Rb2AgVS4 (Fddd): theory against experiment

Volume
- calculated, DFT (PBEsol): 27.28 Å³/atom
- calculated, rVV10: 27.83 Å³/atom
- calculated, HSEsol: 27.67 Å³/atom
- calculated, PBE0: 29.17 Å³/atom
- calculated, r²SCAN+rVV10: 27.44 Å³/atom
- calculated, DFT-LDA: 25.36 Å³/atom
- calculated, revPBE+D3: 27.19 Å³/atom
- calculated, RPBE: 32.83 Å³/atom
- calculated, HSE06 hybrid DFT: 29.39 Å³/atom
- calculated, vdW-DF-cx: 27.31 Å³/atom
- calculated, DFT (PBE): 29.78 Å³/atom
- calculated, AM05: 28.77 Å³/atom
- calculated, r2SCAN meta-GGA: 28.59 Å³/atom
- calculated, vdW-DF2: 30.31 Å³/atom
- measured: 28.16 Å³/atom (diffraction)